Simulation summary

| compound | space group | case | theory | theoretical minimum vertical band gap [eV] | measured |
|---|---|---|---|---|---|
| GeP | P-3m1 | on the lattice of SiP | BEEF-vdW | 1.862 | unstrained GeP (C2/m): band gap = 0.9 eV |